DFT results

compound	space group	case	theory	remark	result	lab value
B13C2	R-3m	-	PET-MAD-S 1.6 (machine-learned potential)	-	G_VRH 114.8 GPa; modulus of elasticity (Hill average) 284.3 GPa; c11 395.0 GPa; c12 114.8 GPa; c13 68.45 GPa; c33 345.5 GPa	shear modulus 203 GPa, Young's modulus 480 GPa
CO2	P42/mnm	started as P42/mnm	rVV10	-	G_VRH 4.56 GPa; modulus of elasticity (Hill average) 11.85 GPa; total energy with respect to the Pbcn structure -5.57 meV/atom; Poisson's ratio νH in the Hill approximation 0.301	CO2 (Pa-3): Poisson's ratio 0.26 (80 K); CO2 (solid, Pa-3): Young's modulus 13.12 GPa (80 K)
tetragonal Mn1 Ni2 Rh5	I4/mmm	-	PET-OMat-S (machine-learned potential)	-	G_VRH 103.1 GPa; modulus of elasticity (Hill average) 242.0 GPa; c11 205.1 GPa; c12 54.51 GPa; c13 93.62 GPa; c33 227.8 GPa	-
tetragonal Au3 Mg4	I4/mmm	-	PET-OMat-S (machine-learned potential)	-	G_VRH 23.33 GPa; modulus of elasticity (Hill average) 62.40 GPa; Poisson's ratio νH in the Hill approximation 0.337; isotropic aggregate VP 3.290 km/s; vt (polycrystal) 1.631 km/s; ΘD (elastic) 205.7 K	-
orthorhombic Nb3 Ni1 V5	Imm2	-	PET-OMat-S (machine-learned potential)	-	G_VRH 29.45 GPa; modulus of elasticity (Hill average) 83.64 GPa; Poisson's ratio νH in the Hill approximation 0.420; isotropic aggregate VP 5.392 km/s; vt (polycrystal) 2.000 km/s; ΘD (elastic) 275.1 K	-
monoclinic Ba2 Pb1 S4 Sr1	P2/m	at the lattice parameters of Ba2SrCaS4	PBEsol	-	G_VRH 29.24 GPa; modulus of elasticity (Hill average) 75.17 GPa; Poisson's ratio νH in the Hill approximation 0.285; isotropic aggregate VP 4.340 km/s; vt (polycrystal) 2.379 km/s	-
tetragonal Pb1 Se5 Sn4	I4/m	-	PET-OMat-S (machine-learned potential)	-	G_VRH 22.05 GPa; modulus of elasticity (Hill average) 57.11 GPa; Poisson's ratio νH in the Hill approximation 0.295; isotropic aggregate VP 3.462 km/s; vt (polycrystal) 1.867 km/s; ΘD (elastic) 203.7 K	-
orthorhombic Ag1 In2 Li1 Te4	Aem2	-	PET-OMat-S+D3(BJ) (machine-learned potential)	-	G_VRH 8.99 GPa; modulus of elasticity (Hill average) 24.64 GPa; highest Γ-point phonon frequency of the simulation cell 360.8 1/cm; total energy with respect to the I-4-ordered phase 27.99 meV/atom; Poisson's ratio νH in the Hill approximation 0.370; isotropic aggregate VP 2.837 km/s	-
rhombohedral Re3 V4	R-3m	-	MACE-MPA-0 (machine-learned potential)	-	G_VRH 131.0 GPa; modulus of elasticity (Hill average) 347.5 GPa; c11 496.2 GPa; c12 242.8 GPa; c13 257.9 GPa; c33 493.6 GPa	-
tetragonal Ag2 Be1 Ge1 S4	I-42m	-	r2SCAN	-	G_VRH 26.24 GPa; modulus of elasticity (Hill average) 70.12 GPa; c11 86.00 GPa; c12 61.48 GPa; c13 58.06 GPa	-
Cs2RbAsF6	Fm-3m	-	r2SCAN	-	G_VRH 13.65 GPa; modulus of elasticity (Hill average) 36.32 GPa; c11 74.62 GPa; c12 16.16 GPa; c44 7.74 GPa	-
orthorhombic Po2 Rb2 Zn1	Ibam	-	PET-MAD-S 1.6 (machine-learned potential)	-	G_VRH 8.09 GPa; modulus of elasticity (Hill average) 20.88 GPa; Poisson's ratio νH in the Hill approximation 0.290; isotropic aggregate VP 2.273 km/s; vt (polycrystal) 1.236 km/s; ΘD (elastic) 119.0 K	-
monoclinic Au2 In1 S2 Se1	Cc	-	PET-OMAD-S (machine-learned potential)	-	G_VRH 14.24 GPa; modulus of elasticity (Hill average) 37.38 GPa; Poisson's ratio νH in the Hill approximation 0.313; isotropic aggregate VP 2.550 km/s; vt (polycrystal) 1.330 km/s; ΘD (elastic) 157.1 K	-
monoclinic ordered Fe5Sn0.5Ge0.5	C2/m	-	SevenNet-l3i5 (machine-learned potential)	-	G_VRH 42.20 GPa; modulus of elasticity (Hill average) 114.1 GPa; Poisson's ratio νH in the Hill approximation 0.351; isotropic aggregate VP 4.707 km/s; vt (polycrystal) 2.252 km/s; ΘD (elastic) 325.2 K	-
orthorhombic Fe3 Mn1	Pmma	-	MACE-MPA-0 (machine-learned potential)	-	G_VRH 81.43 GPa; modulus of elasticity (Hill average) 201.6 GPa; highest Γ-point phonon frequency of the simulation cell 238.5 1/cm; total energy with respect to the Fm-3m-ordered phase -3.829 meV/atom; Poisson's ratio νH in the Hill approximation 0.238; isotropic aggregate VP 5.405 km/s	-
rock-salt LaN	Fm-3m	-	r2SCAN	-	G_VRH 71.74 GPa; modulus of elasticity (Hill average) 182.0 GPa; c11 221.9 GPa; c12 85.90 GPa; c44 74.34 GPa	-
cubic P4 Sn3	P-43m	at the lattice parameters of Ge3P4	PET-OMat-S (machine-learned potential)	-	G_VRH 30.39 GPa; modulus of elasticity (Hill average) 81.08 GPa; c11 106.3 GPa; c12 68.83 GPa; c44 42.00 GPa; Poisson's ratio νH in the Hill approximation 0.334	-
cubic Ba2 Cd1 O6 W1	Fm-3m	at the lattice parameters of Ba2ZnWO6	PBEsol	-	G_VRH 77.13 GPa; modulus of elasticity (Hill average) 205.8 GPa; c11 352.4 GPa; c12 133.4 GPa; c44 60.80 GPa	-
cubic La1 Mg5	F-43m	-	PET-OMAD-S (machine-learned potential)	-	G_VRH 8.27 GPa; modulus of elasticity (Hill average) 22.92 GPa; c11 36.83 GPa; c12 31.76 GPa; c44 17.23 GPa; Poisson's ratio νH in the Hill approximation 0.386	-
cubic Ca3 O1 Zn1	Pm-3m	-	optB86b-vdW	doubtful	G_VRH 36.32 GPa; modulus of elasticity (Hill average) 88.10 GPa; c11 90.70 GPa; c12 31.36 GPa; Poisson's ratio νH in the Hill approximation 0.213; isotropic aggregate VP 5.701 km/s	-
cubic F1 Mg6 N1 Si2	Fm-3m	-	PET-MAD-S 1.6 (machine-learned potential)	-	G_VRH 51.24 GPa; modulus of elasticity (Hill average) 126.5 GPa; c11 156.8 GPa; c12 40.51 GPa; c44 47.09 GPa; Poisson's ratio νH in the Hill approximation 0.234	-
orthorhombic ordered Cd0.6Hg0.4Se	Imm2	-	PBEsol	-	G_VRH 14.94 GPa; modulus of elasticity (Hill average) 40.89 GPa; Poisson's ratio νH in the Hill approximation 0.369; isotropic aggregate VP 3.302 km/s; vt (polycrystal) 1.505 km/s; ΘD (elastic) 165.3 K	-
orthorhombic Ge2 Hf2 Pd1 Pt1	Pmc21	-	MACE-MPA-0 (machine-learned potential)	-	G_VRH 76.72 GPa; modulus of elasticity (Hill average) 201.5 GPa; Poisson's ratio νH in the Hill approximation 0.314; isotropic aggregate VP 4.649 km/s; vt (polycrystal) 2.423 km/s; ΘD (elastic) 313.8 K	-
orthorhombic ordered Si0.5Ge0.5	Pnnm	-	PBEsol	-	G_VRH 56.12 GPa; modulus of elasticity (Hill average) 137.1 GPa; Poisson's ratio νH in the Hill approximation 0.221; calculated Vickers hardness (empirical relation) 8.475 GPa; isotropic aggregate VP 6.340 km/s	-
tetragonal Al5 Nb1 W2	I4/mmm	at the lattice parameters of Ti2NbAl5	PET-OMAD-S (machine-learned potential)	-	G_VRH 55.37 GPa; modulus of elasticity (Hill average) 146.4 GPa; c11 167.8 GPa; c12 127.5 GPa; c13 111.1 GPa; c33 197.5 GPa	-
orthorhombic ordered ZnS0.25Se0.5Te0.25	Pmm2	-	PET-MAD-S 1.6 (machine-learned potential)	-	G_VRH 29.41 GPa; modulus of elasticity (Hill average) 75.67 GPa; Poisson's ratio νH in the Hill approximation 0.286; isotropic aggregate VP 4.358 km/s; vt (polycrystal) 2.384 km/s; ΘD (elastic) 277.4 K	-
cubic Ir4 N1	Pm-3m	-	r2SCAN	doubtful: two programs disagree under PBEsol	G_VRH 57.92 GPa; modulus of elasticity (Hill average) 164.0 GPa; c11 502.6 GPa; c12 235.7 GPa; Poisson's ratio νH in the Hill approximation 0.416; isotropic aggregate VP 4.540 km/s	-
orthorhombic Ba1 N3 Ru1	Cmcm	-	PET-OMAD-S (machine-learned potential)	-	G_VRH 24.41 GPa; modulus of elasticity (Hill average) 66.51 GPa; total energy with respect to the Pmc21 structure -4.730 meV/atom; Poisson's ratio νH in the Hill approximation 0.362; isotropic aggregate VP 4.368 km/s; vt (polycrystal) 2.029 km/s	-
rhombohedral Al1 As5 B1 Ga3	R3m	-	GFN1-xTB (tight binding)	-	G_VRH 30.64 GPa; modulus of elasticity (Hill average) 80.34 GPa; c11 112.9 GPa; c12 55.79 GPa; c13 40.29 GPa; c33 139.8 GPa	-
Cu3SbS4	Amm2	Ima2 order	SevenNet-l3i5 (machine-learned potential)	-	G_VRH 13.52 GPa; modulus of elasticity (Hill average) 37.63 GPa; highest Γ-point phonon frequency of the simulation cell 284.9 1/cm; Poisson's ratio νH in the Hill approximation 0.392; isotropic aggregate VP 4.012 km/s; vt (polycrystal) 1.689 km/s	-
orthorhombic In1 O7 Ru2 Y1	Imma	-	SevenNet-l3i5 (machine-learned potential)	not the ground state	G_VRH 63.88 GPa; modulus of elasticity (Hill average) 170.0 GPa; Poisson's ratio νH in the Hill approximation 0.331; isotropic aggregate VP 6.232 km/s; vt (polycrystal) 3.133 km/s; ΘD (elastic) 456.8 K	-
ZrTiSn2Se2	P4mm	-	PET-MAD-S 1.6 (machine-learned potential)	-	G_VRH 43.31 GPa; modulus of elasticity (Hill average) 113.4 GPa; c11 157.5 GPa; c12 98.59 GPa; c13 46.07 GPa; c33 195.4 GPa	-